Q: What does r2SCAN+U give for triclinic O$_{20}$VZr$_9$ (P1)?
A: The density is 5.69 g/cm³ and the energy above competing phases is 49 meV/atom.

Q: What does DD-r2SCANH with spin-orbit coupling give for monoclinic GeSSe (P2$_1$/c)?
A: The excess of the least direct gap over the band gap by DD-r2SCANH is 0.18 eV.

Q: What does r2SCAN+rVV10 give for a tetragonal Bi$_3$In$_4$Pb(110) slab (I4/mcm)?
A: The work function is 4.17 eV.

Q: What does DFT (r2SCAN) give for monoclinic F$_{64}$H$_{16}$Na$_{16}$Pt$_7$Zr (C2/m)?
A: The volume is 11.5 Å³/atom.

Task: estimate the r2SCANh result for AgCrZrS4 (Imma).
Answer: calculated band gap 1.44 eV

Q: What does DFT (r2SCAN) give for Zr2NiAs2 (P63/mmc)?
A: The density is 7.41 g/cm³, the energy above competing phases is -32 meV/atom, the cohesive energy is 5.50 eV/atom and the states at Fermi level is 0.16 per eV per atom.

Q: What does hybrid DFT (HSE06) give for monoclinic zinc diarsenide (P2$_1$/c)?
A: The calculated band gap is 0.94 eV.
When ZnAs2 (P21/c) is measured, the band gap is 1.05 eV (monoclinic, exciton optical spectroscopy).

Task: estimate the DFT (r2SCAN) result for tetragonal Nb$_4$O$_6$Sr (P4/mmm).
Answer: formation energy -2.64 eV/atom